Computed values

At the r²SCAN+rVV10 level, CsAgS [Cmcm, orthorhombic] shows a volume of 32.1 Å³ per atom.
At the DFT (r2SCAN) level, CaSi6N8 [Imm2, orthorhombic] shows a volume of 11.7 Å³ per atom.
At the DFT (r2SCAN) level, ScZr [Pnma, orthorhombic] shows a volume of 23.9 Å³ per atom.
According to DFT (r2SCAN), Hf3RhPd2Al3 [P-62m, hexagonal] has a volume of 17.2 Å³ per atom.
According to r²SCAN+rVV10, La8AsSe4S3 [R-3m, rhombohedral] has a volume of 27.2 Å³ per atom.
According to DFT (r2SCAN), Ni5RhIn3Sn3 [Pmm2, orthorhombic] has a volume of 17.4 Å³ per atom.
At the r²SCAN+U level, BiCrOsO6 [P-31c, trigonal] shows a volume of 12.4 Å³ per atom.
At the DFT (r2SCAN) level, Ca2MnPt3 [R-3m, rhombohedral] shows a volume of 18.7 Å³ per atom.
At the r²SCAN+U level, Ba5Ti4MoO15 [Cmmm, orthorhombic] shows a volume of 12.9 Å³ per atom.
At the r²SCAN+rVV10 level, Sr5Mo2P7 [P-1] shows a volume of 26.6 Å³ per atom.
According to DFT (r2SCAN), Rb3KF6 [C2/m] has a volume of 22.8 Å³ per atom.
At the DFT (r2SCAN) level, MgNi2Ga [P4/mmm, tetragonal] shows a volume of 12.8 Å³ per atom.
According to r²SCAN+rVV10, LaCe2I6 [P-1, triclinic] has a volume of 40.6 Å³ per atom.
At the DFT (r2SCAN) level, LaYO3 [P21/m] shows a volume of 18.7 Å³ per atom.
At the DFT (r2SCAN) level, LaCo2Ga5 [Immm, orthorhombic] shows a volume of 16.8 Å³ per atom.
At the DFT (r2SCAN) level, ordered Mg0.5Zn0.5S [R3m, rhombohedral] shows a volume of 21.1 Å³ per atom.
At the r²SCAN+U level, Fe10OF19 [Amm2] shows a volume of 12.1 Å³ per atom.
At the DFT (r2SCAN) level, Pb4O(BO3)(PO4) [P2_1/c, monoclinic] shows a volume of 15.3 Å³ per atom. Experimentally, it has a volume of 15.17 Å³/atom (296 K, diffraction).
At the r²SCAN+U level, CdCoP2O7 [P1] shows a volume of 11.5 Å³ per atom.
According to r²SCAN+rVV10, Cs4TlBr6 [R-3, rhombohedral] has a volume of 41.8 Å³ per atom.
According to r²SCAN+rVV10, Ti5S8 [Cm, monoclinic] has a volume of 18.1 Å³ per atom.
According to r²SCAN+rVV10, Rb2PbCdCl6 [Fm-3m, cubic] has a volume of 31.3 Å³ per atom.
At the r²SCAN+rVV10 level, C9H13FN6O3 [P-1, triclinic] shows a volume of 8.6 Å³ per atom.
According to DFT (r2SCAN), NaGaAs [C2/m, monoclinic] has a volume of 23.1 Å³ per atom.
According to DFT (r2SCAN), Ca2Pd3GaGe4 [P-4m2, tetragonal] has a volume of 18.9 Å³ per atom.
According to DFT (r2SCAN), Mg2CuGe2 [C2/m] has a volume of 17.6 Å³ per atom.
At the r²SCAN+rVV10 level, BaCu2AlSe4 [I222, orthorhombic] shows a volume of 24.3 Å³ per atom.
According to DFT (r2SCAN), Hf4BC2 [Cmcm, orthorhombic] has a volume of 14.3 Å³ per atom.
At the DFT (r2SCAN) level, Ca2Ir3AuGe4 [P-4m2] shows a volume of 18.5 Å³ per atom.
At the r²SCAN+rVV10 level, C26H24Br2CoN4O8 [P-1] shows a volume of 10.3 Å³ per atom.
At the DFT (r2SCAN) level, V2Cr3Si3 [Ibam, orthorhombic] shows a volume of 12.7 Å³ per atom.
At the r²SCAN+rVV10 level, Ga2AtBr [C2/m, monoclinic] shows a volume of 35.0 Å³ per atom.